Calculations on ordered MoSe0.5Te1.5 (Imm2, No. 44) (-1% biaxial strain parallel to (010)) with rev-vdW-DF2 yield an average volume per atom of 24.1 Å3/atom.
With MACE-MPA-0 (machine-learned potential), we obtain for ordered YTa0.5Nb0.5O4 (C2, No. 5) (ε_[010] = +1.5%, uniaxial) an average volume per atom of 12.9 Å3/atom.
With LDA, we obtain for MgZnO2 (R-3m) an average volume per atom of 9.4 Å3/atom.
Calculations on BaCaTi2O6 (Fm-3m) (+3% biaxial strain in the (110) plane) with PBEsol yield an average volume per atom of 12.5 Å3/atom.
Calculations on CoNi2Si6 (P-3m1) (-4.5% biaxial strain in the (0001) plane) with GFN1-xTB (tight binding) (remark: doubtful: it relaxed to a cell whose proportions differ from the given one's by over 8%) yield an average volume per atom of 15.6 Å3/atom.
With PBEsol, we obtain for ordered PbHf0.5Ti0.5O3 (Pmm2, No. 25) (-1% biaxial strain parallel to (100)) an average volume per atom of 13.1 Å3/atom.
With PBEsol, we obtain for CuMnSb (I-4m2, No. 119) (ε_[001] = -2%, uniaxial) an average volume per atom of 17.7 Å3/atom.
With r2SCAN, we obtain for cubic yttrium sesquioxide an average volume per atom of 14.9 Å3/atom. In the lab, it shows a volume of 14.87 Å³/atom (diffraction).
Calculations on Rb4Au7Sn2 (R-3m, No. 166) with PBE yield an average volume per atom of 31.7 Å3/atom. Experiment gives it a volume of 29.88 Å³/atom (diffraction).
Calculations on baddeleyite titanium(IV) oxide (under an applied pressure of 12 GPa) with PBEsol yield an average volume per atom of 9.0 Å3/atom. As measured, TiO2 (P21/c) at ambient pressure has a volume of 8.68 Å³/atom (diffraction).
With PBE, we obtain for IrPdSi2 (Pmc21, No. 26) an average volume per atom of 14.8 Å3/atom.
With PET-OMAD-S (machine-learned potential), we obtain for LiRhZn2 (Fm-3m) an average volume per atom of 13.0 Å3/atom.
With PW91, we obtain for WTiCAl (R3m, No. 160) an average volume per atom of 13.8 Å3/atom.
Calculations on NbZr2O6 (Immm) with LAK yield an average volume per atom of 11.2 Å3/atom.
With MACE-MPA-0 (machine-learned potential), we obtain for HMnO2 (I4/m, No. 87) an average volume per atom of 11.7 Å3/atom. Measurements on HMnO2 (Pnma) find a volume of 8.72 Å³/atom (diffraction).
Calculations on ZnCd3O4 (P-43m) with PBE yield an average volume per atom of 15.8 Å3/atom.
With PET-MAD-S 1.6+D3(BJ) (machine-learned potential), we obtain for Si3As4 (P31c, No. 159) (-2.4% biaxial strain parallel to (0001)) an average volume per atom of 22.0 Å3/atom.
With r2SCAN, we obtain for wurtzite zinc monosulfide (P63mc, No. 186) an average volume per atom of 19.6 Å3/atom. Experiment gives it a volume of 19.81 Å³/atom (diffraction).
With PBE, we obtain for AgGaTe2 (silver gallium ditelluride) (R3m, No. 160) an average volume per atom of 32.3 Å3/atom. Experiment gives AgGaTe2 (I-42d) a volume of 29.51 Å³/atom (diffraction).
Calculations on PbHfO2S (P4/mmm, No. 123) with PBE yield an average volume per atom of 17.7 Å3/atom.
Calculations on ordered MoS1.5Se0.5 (P21/m, No. 11) with PET-OMat-S+D3(BJ) (machine-learned potential) yield an average volume per atom of 18.1 Å3/atom.
With MACE-MPA-0 (machine-learned potential), we obtain for MgCdSn2O6 (Pmn21) an average volume per atom of 11.9 Å3/atom.
Calculations on HfZrTa2Si4 (Pm) with PBEsol yield an average volume per atom of 15.9 Å3/atom.
Calculations on ordered Hf0.5Zr0.5H2 (R-3m, No. 166) with r2SCAN yield an average volume per atom of 8.9 Å3/atom.
With PBE, we obtain for Hf2CrN3 (P-3m1, No. 164) an average volume per atom of 10.7 Å3/atom.
Calculations on 14H-carborundum (-3.6% biaxial strain parallel to (0001)) with GFN1-xTB (tight binding) yield an average volume per atom of 10.6 Å3/atom. When unstrained SiC (P3m1) is measured, the volume is 10.35 Å³/atom (diffraction).
Calculations on KNi2O3 (C2/m, No. 12) with PBE+U yield an average volume per atom of 15.7 Å3/atom.
Calculations on Mn3AlC (Pm-3m, No. 221) with PBE yield an average volume per atom of 11.1 Å3/atom.
Calculations on In2GaP3 (Imm2) with PBE yield an average volume per atom of 24.5 Å3/atom.
Calculations on Rb2Pd3Te4 (Fddd) (+1% uniaxial strain along [100]) with MACE-MPA-0 (machine-learned potential) yield an average volume per atom of 32.0 Å3/atom.
Calculations on SnGeSb2Te5 (Cm, No. 8) (ε_[001] = +2%, uniaxial) with LDA yield an average volume per atom of 31.3 Å3/atom.
With r2SCAN, we obtain for TaWN2 (Cm) (-0.8% biaxial strain in the (001) plane) an average volume per atom of 12.1 Å3/atom.